Simulation summary

## triclinic KSeO4 (space group No. 2), uniaxial [100] strain of +1.5%
DSH results
calculated band gap: 9.14 eV

## orthorhombic Ba3ZrTi2O9 (space group No. 25), biaxially strained by +2% in the (010) plane
r2SCAN results
calculated band gap: 2.55 eV

## ZrPtS4 (space group P2/m)
LDA results
calculated band gap: 0.56 eV

## tetragonal Au2CoSn (space group No. 123)
HSE06 results
calculated band gap: 0.00 eV

## TiAlMo5 (space group Fmm2), at 1.5 GPa
HSE06 results
calculated band gap: 0.00 eV

## Sr3HfSnO7 (space group I4mm)
r2SCAN results
calculated band gap: 3.77 eV

## monoclinic Pb5Se2I6 (space group No. 12), lattice parameters set to Pb5S2I6 values
HSE06 results
calculated band gap: 2.19 eV

## orthorhombic ordered Zr0.75Ti0.25Se (space group No. 43), biaxially strained by -2.4% in the (100) plane
WC results
calculated band gap: 0.00 eV

## tetragonal La2Ir3GeSi4 (space group No. 115), at a pressure of 1.5 GPa
PBEsol results
calculated band gap: 0.00 eV

## rhombohedral Pb2Zn3S5 (space group No. 160), at a pressure of 3 GPa
HSE06 results
calculated band gap: 1.24 eV

## CClN (space group I4mm), at 4 GPa
HSE06+D3 results
calculated band gap: 6.02 eV

## cubic Ca8Cu (space group No. 225)
HSE06 results
calculated band gap: 0.00 eV

## tetragonal C2ZnN2 (space group No. 122), at a pressure of 8 GPa
r2SCAN+D3(BJ) results
calculated band gap: 4.73 eV

## triclinic InGa2BP4 (space group No. 1)
PBEsol results
calculated band gap: 0.43 eV

## tetragonal WCo2Ni (space group No. 123), uniaxial [001] strain of +2.4%
WC results
calculated band gap: 0.00 eV

## trigonal MoSnS2Te2 (space group No. 164)
BEEF-vdW results
calculated band gap: 0.00 eV

## rhombohedral ordered CdSe0.8Te0.2 (space group No. 160)
HSE06 results
calculated band gap: 0.87 eV
measured: CdSe0.8Te0.2 (alloy, P63mc): band gap = 1.56 eV (film, optical absorption)

## TiNb2AlC2 (space group P63/mmc)
PBEsol+DMFT results
calculated band gap: 0.00 eV

## cubic potassium hexabromoiridate (space group No. 225)
rMGGAC results
calculated band gap: 0.00 eV

## CaAsS3 (space group R-3), on the lattice of CaPS3
HLE17 results
calculated band gap: 2.48 eV

## monoclinic C8H8N4O2 (space group No. 14)
SG4 results
calculated band gap: 4.39 eV

## monoclinic C10H8N6 (space group No. 14), shear strain of +2.25% between the [100] and [010] directions
SCAN0 results
calculated band gap: 4.85 eV

## tetragonal AgNaIn2Se4 (space group No. 121)
MN15 results
calculated band gap: 2.43 eV

## orthorhombic KHf3O2 (space group No. 71)
r2SCAN+D3(BJ) results
calculated band gap: 0.00 eV